{"formula": "Cd5MgS6", "sg": "C2/m", "xc": "HSE", "computed smallest direct gap [eV]": 1.468}
{"formula": "cadmium telluride (CdTe)", "case": "(110) plane strained biaxially by -2%", "xc": "DD-RSH-CAM", "computed smallest direct gap [eV]": 1.702, "measured": "unstrained CdTe (cubic, F-43m): band gap = 1.44 eV (direct)"}
{"formula": "Be2Hg2STe3", "sg": "Pmm2", "case": "-3% biaxial strain in the (001) plane", "xc": "r2SCAN0", "computed smallest direct gap [eV]": 1.769}
{"formula": "Al3P2Sb", "sg": "I-4m2", "case": "(001) plane strained biaxially by -2%", "xc": "PBEsol+D3", "computed smallest direct gap [eV]": 1.080}
{"formula": "calcium indium sulfide (CaIn2S4)", "sg": "Cccm", "xc": "LDA", "computed smallest direct gap [eV]": 2.053, "measured": "CaIn2S4 (Fd-3m): band gap = 1.98 eV"}
{"formula": "InGa2B2As5", "sg": "R3m", "case": "at 1.5 GPa", "xc": "r2SCAN+SOC", "remark": "doubtful: the gap is so narrow that the bands may be crossed or inverted", "computed smallest direct gap [eV]": 0.057}
{"formula": "Pb5S3Te2", "sg": "I-4m2", "xc": "MVS", "computed smallest direct gap [eV]": 0.899}
{"formula": "Cs2Pt3Se4", "sg": "Fmmm", "xc": "r2SCAN50", "computed smallest direct gap [eV]": 4.969}
{"formula": "Ca2HgPb", "sg": "Fm-3m", "xc": "HSE", "remark": "doubtful: the gap is so narrow that the bands may be crossed or inverted", "computed smallest direct gap [eV]": 0.025}
{"formula": "Y2H2SeS3", "sg": "Pm", "case": "+1.5% strain along [010], no Poisson relaxation", "xc": "DD-r2SCANH", "computed smallest direct gap [eV]": 4.080}
{"formula": "RbMgSb", "sg": "P4/nmm", "xc": "DD-PBE0", "computed smallest direct gap [eV]": 1.893}
{"formula": "barium orthogermanate (Ba2GeO4)", "sg": "I4/mmm", "case": "+2% strain along [001], no Poisson relaxation", "xc": "HSE", "computed smallest direct gap [eV]": 4.438, "energy relative to the unstrained structure [meV atom⁻¹]": 2.493, "tension-positive uniaxial stress [GPa]": 2.525}
{"formula": "CaCu2SiO4", "sg": "I-42m", "xc": "HSE", "remark": "doubtful: it relaxed to a cell whose proportions differ from the given one's by over 8%", "computed smallest direct gap [eV]": 2.153, "hole eff. mass (directional harmonic avg.) [mₑ]": 2.847, "isotropic shear modulus μ (Hill approximation) [GPa]": 30.34, "VRH Young's modulus [GPa]": 82.85, "elastic tensor component C11 [GPa]": 182.6, "elastic tensor component C12 [GPa]": 111.7}
{"formula": "GaAl3P3Sb", "sg": "Cm", "case": "-2% uniaxial strain along [010]", "xc": "r2SCAN-L", "computed smallest direct gap [eV]": 0.412}
{"formula": "pyrochlore Lu2Ti2O7", "sg": "Fd-3m", "case": "at 6 GPa", "xc": "TASK", "computed smallest direct gap [eV]": 3.613}
{"formula": "Cs3FI2", "sg": "P-3m1", "case": "on the lattice of Cs3FBr2", "xc": "rSCAN", "computed smallest direct gap [eV]": 4.636}
{"formula": "tetragonal PbTiO3", "sg": "P4mm", "case": "+2% uniaxial strain along [100], other dimensions held", "xc": "HSE", "computed smallest direct gap [eV]": 3.986}
{"formula": "wurtzite MgTe", "sg": "P63mc", "case": "-1.5% biaxial strain in the (0001) plane", "xc": "HSE", "computed smallest direct gap [eV]": 3.320, "energy relative to the unstrained structure [meV atom⁻¹]": 3.177, "mean in-plane stress (negative in compression) [GPa]": -1.008, "measured": "unstrained MgTe (β, wurtzite, P63mc): band gap = 3.49 eV (direct)"}
{"formula": "MgCdHg2S4", "sg": "P3m1", "xc": "GGA-PBEsol", "computed smallest direct gap [eV]": 0.353}
{"formula": "Mg4Zn4S5Se3", "sg": "P3m1", "xc": "r2SCANh", "computed smallest direct gap [eV]": 2.889}
{"formula": "α-strontium metasilicate", "case": "+1.6% (100) biaxial strain, out-of-plane dimension fixed", "xc": "HSE", "computed smallest direct gap [eV]": 6.322, "energy relative to the unstrained structure [meV atom⁻¹]": 4.382, "mean in-plane stress (negative in compression) [GPa]": 2.810}
{"formula": "ScZnAlO4", "sg": "R3m", "case": "-3.6% strain applied along the [0001] axis", "xc": "HSE", "computed smallest direct gap [eV]": 5.232}
{"formula": "Ga4PAs3", "sg": "I-42m", "case": "on the lattice of Al4PAs3", "xc": "GGA-PBEsol", "computed smallest direct gap [eV]": 0.662, "measured": "Ga4PAs3 (alloy, F-43m): band gap = 1.72 eV (film, photoluminescence)"}
{"formula": "Ga8PAs6Sb", "sg": "R3m", "xc": "PBEsol0", "computed smallest direct gap [eV]": 1.040}